Computed values

## PtPd (P63/mmc)
PBEsol results
theoretical band gap: 0.00 eV

## SbPSe (Immm)
BEEF-vdW results
density of states within about 0.2 eV of the Fermi level: 0.644 states/eV per atom

## MgSr2Sb2 (P-3m1, no. 164)
PBEsol results
energy of formation: -0.71 eV/atom

## Cd5ZnSe2S2Te2 (Cm, no. 8)
HSE06 results
volume: 28.7 Å³/atom

## Zn7S6Te (Imm2, no. 44)
PBEsol+D3(BJ) results
hole mass (harmonic mean over directions): 0.369 m_e

## Sr5CaMg2Ag4 (I4/mmm, no. 139)
HSE06 results
theoretical band gap: 0.00 eV

## WP2 (Cmc21), -2% biaxial strain in the (100) plane
PBEsol results
volume: 14.1 Å³/atom
measured: unstrained WP2 (Cmc21): volume 14.64 Å³/atom (diffraction)

## WV2SiC4 (P3m1, no. 156)
LDA results
density of states within about 0.2 eV of the Fermi level: 0.613 states/eV per atom

## MnPt3Ga2 (P-3m1, no. 164)
HSE06 results
remark: not the ground state
density of states within about 0.2 eV of the Fermi level: 0.291 states/eV per atom
spin polarisation near the Fermi level: -1.09 %
largest spin moment on one atom: 4.433 μB

## FeAuF6 (R-3, no. 148), -1.6% biaxial strain parallel to (10-10)
HSE06 results
volume: 14.2 Å³/atom

## MgCN2 (R-3m, no. 166), -3% uniaxial deformation along [11-20]
r2SCAN results
remark: without LO-TO splitting
top optical phonon: 2188 cm-1

## RbTl2NbSe4 (I-42m, no. 121), under an applied pressure of 1 GPa
HSE06 results
theoretical band gap: 2.64 eV

## BaMgOPo (P63mc, no. 186)
PBEsol results
static permittivity: 11.7

## MgScCu4 (F-43m, no. 216), -1% uniaxial deformation along [111]
WC results
density of states within about 0.2 eV of the Fermi level: 0.528 states/eV per atom

## VWSe2Te2 (P3m1, no. 156), lattice parameters set to TaWSe2Te2 values
MS-PBEl results
net moment: 0.17 μB/atom

## ReWS2Se2 (Cm)
rVV10 results
density of states within about 0.2 eV of the Fermi level: 0.445 states/eV per atom

## Au3VTe4 (P-43m)
PET-OMAD-S (machine-learned potential) results
energy of formation: -0.08 eV/atom

## TiTaCr4 (F-43m, no. 216), -2% biaxial strain parallel to (110)
SCAN+rVV10 results
density of states within about 0.2 eV of the Fermi level: 0.573 states/eV per atom
energy relative to the unstrained cell: 12.15 meV/atom
mean in-plane stress, positive in tension: -7.364 GPa

## Sr2PtH4 (I4/mmm, no. 139), -1% biaxial strain parallel to (001)
r2SCAN results
volume: 14.5 Å³/atom

## Cu3TaS3Se (R3m)
PET-MAD-S 1.6 (machine-learned potential) results
volume: 21.2 Å³/atom

## Al7P2N3Sb2 (R3m, no. 160)
r2SCAN results
energy of formation: -0.51 eV/atom

## TiCoSi (P4/nmm), at 5 GPa
LDA results
lowest optical phonon at the zone centre (negative if imaginary): 176.9 cm⁻¹

## In5PAs4 (I-4m2, no. 119)
PET-OMAD-S+D3(BJ) (machine-learned potential) results
energy of formation: -0.13 eV/atom

## CdHgZn2Se4 (P-42m, no. 111), under +1.5% shear between [110] and [001]
MS-B86bl results
energy relative to the unstrained cell: -0.012 meV/atom
shear stress: 0.356 GPa